Computed values

We ran HSE06 hybrid DFT on tetragonal Sc3Ni2Zn (P4/mmm) (remark: doubtful) and found that its N(E) within ~0.2 eV of E_F is 0.473 states/eV per atom.
We ran r2SCAN meta-GGA on trigonal LaMn2O6 (P-31m) and found that its ΔH_f is -2.42 eV atom⁻¹.
When orthorhombic Sc3CuGa2AlGe2 (Amm2) is calculated with r2SCAN meta-GGA, the V/N is 17.1 A^3/atom.
We ran DFT (PBEsol) on monoclinic Ge5C3 (Cm) (+1% (001) biaxial strain) (remark: without LO-TO splitting) and found that its top zone-centre optical mode is 943 cm-1.
We ran r2SCAN+D3(BJ)-ATM+SOC on monoclinic Al3GaGeAs2Se (Cm) (remark: doubtful: it includes the strain energy of another functional's geometry) and found that its mixing energy relative to Ga4GeAs2Se and Al4GeAs2Se in the I-42m structure is 0.439 meV/atom.
We ran DFT (PBEsol) on Ti2Mn3Fe (R-3m) (on the lattice of Sc2Mn3Fe) (remark: without LO-TO splitting) and found that its top zone-centre optical mode is 333 cm-1.
We ran HISS on BN (Fmm2) (+4.5% shear strain between [100] and [010]) and found that its calculated E_g (direct) is 6.713 eV. As measured, BN (hexagonal (h-BN), P63/mmc) has a smallest direct gap of 6.4 eV (film, 300 K, photocurrent spectroscopy).
We ran DD-PBE0 on tetragonal NaGaGeO4 (I-4) and found that its calculated band gap is 6.87 eV.
We ran DFT (PBEsol) on rhombohedral CaBi2ZrO6 (R3) (external pressure of 3 GPa) and found that its V/N is 14.3 A^3/atom.
We ran r2SCAN+D3(BJ) on tetragonal Nb2S (P4/nmm) (uniaxial strain ∥ [110]: +1%) and found that its unit-cell parameter a is 3.345 Å, its length of lattice vector c is 9.108 Å, its density ρ is 7.101 g cm⁻³, its average nearest-neighbor distance ⟨d_NN⟩ is 2.556 Å, its min. Nb–1NN distance is 2.516 Å and its distance from niobium to the furthest atom in its first coordination sphere is 3.345 Å.
We ran vdW-DF3-opt1 on trigonal KMgPCl6 (P312) (+1.2% (10-10) biaxial strain) and found that its V/N is 26.4 A^3/atom.
We ran DFT (PBEsol) on Rh2O3(II)-type In2O3 (+1.5% (010) biaxial strain) and found that its calculated band gap is 0.79 eV. Experimentally, unstrained In2O3 (cubic bixbyite, Ia-3) has a band gap of 2.7 eV (single crystal, photoemission).